{"compound": "MgCr4S8", "space_group": "R3m", "system": "+4.5% uniaxial strain along [11-20]", "method": "GGA-PBE", "total magnetic moment per atom [Bohr magnetons per atom]": 0.77}
{"compound": "BaSrRu2O6", "space_group": "Imm2", "system": "+2% biaxial strain in the (001) plane", "method": "GGA-PBE", "total magnetic moment per atom [Bohr magnetons per atom]": 0.36}
{"compound": "Mn2As", "space_group": "P-62m", "system": "on the lattice of Mn2P", "method": "optB86b-vdW", "total magnetic moment per atom [Bohr magnetons per atom]": 1.16}
{"compound": "VHfSSe3", "space_group": "P3m1", "system": "spins ferromagnetic", "method": "vdW-DF-cx", "total magnetic moment per atom [Bohr magnetons per atom]": 0.17}
{"compound": "Cr4ZnSnC2", "space_group": "P-6m2", "method": "DFT-LDA", "total magnetic moment per atom [Bohr magnetons per atom]": 0.24}
{"compound": "Eu2Zn5Si3", "space_group": "P4mm", "method": "PBE+U", "total magnetic moment per atom [Bohr magnetons per atom]": 1.41}
{"compound": "La2Co2AlAs", "space_group": "P4mm", "method": "PW91", "total magnetic moment per atom [Bohr magnetons per atom]": 0.16}
{"compound": "TiMn6Al3As3", "space_group": "P-6m2", "method": "TPSS", "total magnetic moment per atom [Bohr magnetons per atom]": 0.91}
{"compound": "RbFe2Bi2", "space_group": "I4/mmm", "system": "spins alternating (001) planes", "method": "PW91", "total magnetic moment per atom [Bohr magnetons per atom]": 0.00}
{"compound": "MnCoSb2As2", "space_group": "Pm", "system": "at 16 GPa", "method": "r²SCAN", "total magnetic moment per atom [Bohr magnetons per atom]": 0.31}
{"compound": "FeCoNi", "space_group": "P3m1", "system": "+3% uniaxial strain along [0001]", "expt.": "unstrained Fe0.3333Co0.3333Ni0.3333 (alloy, Fm-3m): saturation moment per atom = 1.7 μB (5 K, SQUID magnetometry)", "method": "GGA-PBEsol", "total magnetic moment per atom [Bohr magnetons per atom]": 1.56}
{"compound": "MnPd2", "space_group": "Pnma", "method": "GGA-PBE", "total magnetic moment per atom [Bohr magnetons per atom]": 0.00}